First-principles data

We ran r2SCAN+D4 on V₂Zn₃O₈ (#64) and found that its mean atomic volume is 11.0 Å³/atom.
When Cu₂B₂TeS₃ (#5) is calculated with r2SCAN meta-GGA, the mean atomic volume is 15.8 Å³/atom.
When AuAg₂Br₆ (#2) is calculated with r2SCAN meta-GGA, the mean atomic volume is 31.8 Å³/atom.
When Dy₃S₂Cl₅ (#62) is calculated with r2SCAN+rVV10, the mean atomic volume is 22.9 Å³/atom.
When Li8BaPd4 (I4/mmm) is calculated with r2SCAN meta-GGA, the mean atomic volume is 17.4 Å³/atom.
When Zn₃Rb₄F₁₀ (#139) is calculated with r2SCAN+rVV10, the mean atomic volume is 14.7 Å³/atom.
When AgSeCN (#160) is calculated with r2SCAN meta-GGA, the mean atomic volume is 25.6 Å³/atom.
We ran r2SCAN meta-GGA on GaTa₅B₂ (#140) and found that its mean atomic volume is 14.3 Å³/atom.
We ran r2SCAN+rVV10 on Ag₂SiS₃ (#14) and found that its mean atomic volume is 20.9 Å³/atom.
When Al₂HgSe₂ (#166) is calculated with vdW-DF3-opt2, the mean atomic volume is 27.2 Å³/atom.
When PdY (#63) is calculated with r2SCAN meta-GGA, the mean atomic volume is 22.3 Å³/atom.
We ran r2SCAN meta-GGA on Y₂₀Si₁₁Bi (#38) and found that its mean atomic volume is 25.1 Å³/atom.
When Au₂S (#224) is calculated with B3LYP, the mean atomic volume is 26.3 Å³/atom.
When TbPd5Sn (P4/mmm) is calculated with r2SCAN meta-GGA, the mean atomic volume is 18.0 Å³/atom.
When CrFe15P64 (C2) is calculated with r2SCAN meta-GGA, the mean atomic volume is 14.2 Å³/atom.
When AlSr3As3 (Cmce) is measured, the volume is 28.48 Å³/atom (200 K, diffraction). We ran r2SCAN+rVV10 on AlSr₃As₃ (#64) and found that its mean atomic volume is 28.4 Å³/atom.
We ran PBE0 on Zr₇GeV₁₆O₅₆ (#148) and found that its mean atomic volume is 17.1 Å³/atom.
We ran r2SCAN meta-GGA on Zn₄CdSe₅ (#119) and found that its mean atomic volume is 23.9 Å³/atom.
When hexagonal Sb₂Te (#164) is calculated with r2SCAN+rVV10, the mean atomic volume is 31.8 Å³/atom.
When Mo6AlGe (P-4m2) is calculated with r2SCAN meta-GGA, the mean atomic volume is 15.1 Å³/atom.
When TaScO₄ (#65) is calculated with r2SCAN meta-GGA, the mean atomic volume is 11.9 Å³/atom.
We ran PBE0 on Zr₈Hf₇CrO₃₂ (#121) and found that its mean atomic volume is 11.0 Å³/atom.
We ran HSE06 hybrid DFT on AlIn₂N₃ (#36) and found that its mean atomic volume is 13.5 Å³/atom.
When TiSc₄N₅ (#87) is calculated with r2SCAN meta-GGA, the mean atomic volume is 10.9 Å³/atom.